Calculated properties

r2SCAN+rVV10 gives Ba3LaZr2Ti2N8 (Pm) a width of the hyperbolic range of photon energy of 0.00 eV, a chroma C* of 6, a lightness L* of 55, a redness a* of -1, a yellowness b* of -6 and a least plasma energy over polarisations of 1.44 eV.

r2SCANh predicts that CdGa25P25S (R3) has a calculated band gap of 2.32 eV.

DD-r2SCANH with spin-orbit coupling predicts that MgBe3GeN4 (P3m1) has an excess of the least direct gap over the band gap by DD-r2SCANH of 0.00 eV.

r²SCAN predicts that KZnAlS3 (Cc) has a volume of 23.8 Å³/atom.

r2SCAN+rVV10 gives Rb4Pt (Cmcm) a volume of 65.0 Å³/atom.

r²SCAN gives ZrNbN (P4/mmm) a shear modulus of 83 GPa and a Young's modulus of 221 GPa.

r²SCAN predicts that potassium cyanamide (C2/m) has a volume of 17.9 Å³/atom.

r2SCAN+U gives Gd2CuTiO6 (P21/m) a largest atomic moment of 6.85 μB, a magnetisation of 0.00 T and a lead of parallel spins over the best other order of -15 meV per magnetic atom.

r²SCAN gives LiSiB3 (R-3m) a calculated band gap of 2.52 eV.

r2SCAN+U gives Sr4Mn3O10 (Cmce) a net magnetic moment of 0.00 μB/atom.

r²SCAN predicts that NaAg2 (1 0 0) (Fd-3m) has a work function of 3.45 eV.

r2SCAN, intrinsic part, bands filled at 300 K predicts that Ta3W2Sb (Pmm2) has a spin Hall conductivity in r2SCAN of -1433 ħ/e S/cm and a spin Hall conductivity in r2SCAN with the spin along its own flow of 166 ħ/e S/cm.

HSE predicts that Sm3CuGeS7 (P6_3) has a volume of 21.2 Å³/atom.

r2SCAN+U predicts that V3O3Cl2F (I4/m) has a volume of 16.9 Å³/atom.

r²SCAN gives EuTa2WS6 (Amm2) a density of 7.06 g/cm³, an energy above competing phases of 15 meV/atom and a cohesive energy of 5.78 eV/atom.

r²SCAN predicts that Ca4NdO5 (I4/m) has a least plasma energy over polarisations of 3.37 eV, a ratio of the second-greatest to the greatest of the three principal plasma energies of 0.85, a share of sunlight that a flat surface absorbs of 54 %, a transmittance of daylight through a film 10 nm thick of 96 %, a plasmonic quality −ε1/ε2 at 633 nm of 0.16 and a reflectance at 633 nm of 30 %.

r²SCAN gives Li3MgPd4Be16 (P-43m) (spin-orbit: if heavy) a phonon-limited resistivity at 300 K along the best direction in r2SCAN, with any correction for spin-orbit coupling of 11.81 μΩ cm, a ratio of the highest to the lowest resistivity by direction in r2SCAN, with any correction for spin-orbit coupling of 1.00, a phonon-limited resistivity at 77 K by Ziman's formula in r2SCAN, with any correction for spin-orbit coupling of 0.64 μΩ cm, a rise of the phonon-limited resistivity with temperature at 300 K of 0.506 % per K, a Drude lifetime of the electrons at 300 K in r2SCAN, with any correction for spin-orbit coupling of 16.6 fs and a plasma energy in r2SCAN, with any correction for spin-orbit coupling of 4.99 eV.

r2SCAN with the coupling to phonons predicts that TaNiPt2 (I4/mmm) has a Sommerfeld coefficient γ in r2SCAN of 4.40 mJ/(mol K²).

SCAN gives IrSbTe (P2_13) a net magnetic moment of 0.00 μB/atom.

r2SCAN+rVV10 gives AlSb (P-421m) a density of 4.03 g/cm³, an energy above competing phases of 174 meV/atom and a cohesive energy of 3.33 eV/atom. As measured, AlSb (F-43m) has a density of 4218 kg/m³ (298 K) and a cohesive energy of 160 kcal/mol.

r²SCAN predicts that Ga7Ti2V7O32 (P1) has a volume of 9.8 Å³/atom.

r2SCAN+rVV10 gives the (110) surface of chalcopyrite CuGaTe2 (I-42d) an ionization energy of 4.88 eV.

GGA-PBEsol predicts that Sr2OsC2 (Pnma) has a bulk modulus of 54 GPa.

r²SCAN predicts that Mn3Al6C2 (C2) has a largest atomic moment of 3.38 μB, a magnetisation of 0.00 T, a size of the spin polarisation at Fermi level of 0.00 % and a lead of parallel spins over the best other order of -9 meV per magnetic atom.

a Pourbaix diagram (r2SCAN, with tabulated energies of ions and oxides) gives K3PdAu5 (P-3m1) (pH: 7) a driving force to decompose in water at pH 7 and 1.23 V of 1.13 eV per atom, a share of its atoms other than O and H that dissolve or leave as gas at pH 7 and 1.23 V of 33 % and a volume of the solids with oxygen that it turns into at pH 7 and 1.23 V, over its own of 0.1.

r2SCAN+U predicts that MgCr2O4 (Fd-3m) has an energy given off in reacting with ice of 0.06 eV per molecule.

r²SCAN predicts that Bi4Sc2In6Ga4O21 (0 1 0) (Cm) has a surface energy of 1.02 J/m2.

r²SCAN gives the (10-12) surface of Zr3S2 (P63/mmc) a surface energy of 1.78 J/m2.

full matrix elements in PBEsol, on HSE06's bands gives delafossite CuInO2 (R-3m) (carriers: holes) a hole mobility from full matrix elements of 11 cm²/(V s).

r²SCAN gives Np2Cr2C3 (C2/m) a width of the hyperbolic range of photon energy of 0.00 eV, a chroma C* of 4, a lightness L* of 78, a redness a* of 1, a yellowness b* of 4 and a share of sunlight that a flat surface absorbs of 44 %.

r²SCAN predicts that Mg4RhPd6As6 (Im-3m) (spin-orbit: if heavy) has a logarithmic mean energy of the phonons that couple in r2SCAN, with any correction for spin-orbit coupling of 12.5 meV, a London penetration depth without defects in r2SCAN, with any correction for spin-orbit coupling of 75 nm, a coherence length without defects in r2SCAN, with any correction for spin-orbit coupling of 459 nm, a spread of the superconducting gap over the Fermi surface in r2SCAN, with any correction for spin-orbit coupling of 35 % and a product of λ and the phonons' mean square energy in r2SCAN, with any correction for spin-orbit coupling of 107 meV².

r2SCAN+rVV10 gives HgGa2SiAs4 (I-4) a shear modulus of 40 GPa and a Young's modulus of 101 GPa.